Simulation summary

## tetragonal scheelite bismuth vanadate, -0.8% biaxial strain in the (001) plane
WC results
hole mass (harmonic mean over directions): 1.221 m_e

## monoclinic AuSb3O6 (No. 10), at 15 GPa
WC results
hole mass (harmonic mean over directions): 1.899 m_e

## monoclinic Sr2Ba2Mg2P2BiSb (No. 8)
BLYP results
hole mass (harmonic mean over directions): 0.327 m_e

## triclinic H3CdSBr3 (No. 1), on the lattice of H3CdSI3
r2SCAN+D3(BJ) results
remark: doubtful
hole mass (harmonic mean over directions): 1.993 m_e

## triclinic Au2N4TeSe (No. 2), P-1 order with 100% unlike pairs
r2SCAN+D3(BJ) results
remark: doubtful
hole mass (harmonic mean over directions): 1.911 m_e

## trigonal RbLiTiF6 (rubidium lithium titanium fluoride) (No. 149)
vdW-DF-C09 results
remark: doubtful
hole mass (harmonic mean over directions): 6.022 m_e

## monoclinic CsAlS2 (cesium aluminum sulfide) (No. 15)
PBEsol results
hole mass (harmonic mean over directions): 1.823 m_e
shear modulus (Hill average): 8.55 GPa
Young's modulus (Hill average): 21.94 GPa
Poisson's ratio (Hill average): 0.284
longitudinal speed of sound in a polycrystal: 3.025 km/s

## MgHg2ZnTe4 (Pmm2)
AM05 results
hole mass (harmonic mean over directions): 0.142 m_e

## orthorhombic BaCu2TiS4 (barium copper titanium sulfide) (No. 23), at 1.5 GPa
N12 results
hole mass (harmonic mean over directions): 0.453 m_e

## triclinic C18H18Cl2N2O2 (No. 2), -2% biaxial strain in the (010) plane
r2SCAN+D3(BJ) results
hole mass (harmonic mean over directions): 3.018 m_e
energy relative to the unstrained cell: 0.519 meV/atom
mean in-plane stress, positive in tension: -0.446 GPa

## triclinic PdS6Br2 (No. 2), -0.5% uniaxial strain along [001]
rev-vdW-DF2 results
hole mass (harmonic mean over directions): 1.224 m_e
energy relative to the unstrained cell: 0.050 meV/atom
uniaxial stress, positive in tension: -0.102 GPa

## C4H12F4O2Se2Sn2 (P-1)
r2SCAN+D3(BJ)-ATM results
hole mass (harmonic mean over directions): 2.338 m_e

## Rb2InAsBr6 (R-3)
SCAN results
hole mass (harmonic mean over directions): 0.049 m_e

## LuAl2GaN4 (Cmmm)
mTASK results
hole mass (harmonic mean over directions): 0.567 m_e

## monoclinic C2H9N4S4P (No. 9)
rVV10 results
remark: doubtful
hole mass (harmonic mean over directions): 2.567 m_e

## orthorhombic Cu3BrI2 (No. 44)
TASK results
hole mass (harmonic mean over directions): 0.653 m_e

## monoclinic Sc2In2N3F3 (No. 5)
LAK results
remark: doubtful
hole mass (harmonic mean over directions): 2.835 m_e

## cubic Sr3NiO4 (strontium nickel oxide) (No. 221)
PBEsol+U results
remark: not the ground state
hole mass (harmonic mean over directions): 0.950 m_e
largest spin moment on one atom: 1.856 μB

## triclinic C18H14O2Se2 (No. 2), -1.5% biaxial strain in the (001) plane
r2SCAN+D4 results
hole mass (harmonic mean over directions): 1.518 m_e
energy relative to the unstrained cell: 0.255 meV/atom
mean in-plane stress, positive in tension: -0.284 GPa

## wurtzite ZnS (P63mc), +1.2% shear strain between [1-100] and [11-20]
r2SCAN results
hole mass (harmonic mean over directions): 0.447 m_e
energy relative to the unstrained cell: 0.267 meV/atom
shear stress: 0.391 GPa
experiment: unstrained ZnS (P63mc): hole mass = 1.4 m_e (along c, top)

## ZnGaAlSe2TeS (P1)
PBEsol results
hole mass (harmonic mean over directions): 0.443 m_e

## triclinic C6H6AlIO2 (No. 2), at 0.5 GPa
rev-vdW-DF2 results
remark: doubtful
hole mass (harmonic mean over directions): 2.339 m_e

## CdHgZn2Te4 (Amm2), Cm order with 46% unlike pairs
GLLB-SC results
hole mass (harmonic mean over directions): 0.151 m_e

## rhombohedral LiLa2FeO6 (lithium lanthanum iron oxide) (No. 148)
HSEsol results
remark: not the ground state
hole mass (harmonic mean over directions): 1.459 m_e
largest spin moment on one atom: 2.699 μB